Experimentally, LuOI (P4/nmm) has a volume of 22.80 Å³/atom (293 K, diffraction). HSE06+D3(BJ) predicts that lutetium oxide iodide (LuOI) [P4/nmm, No. 129] has a volume of 21.7 Å³/atom.
LAK gives Ga2AlB2N5 [R3m, No. 160] (at 9 GPa) a volume of 8.9 Å³/atom.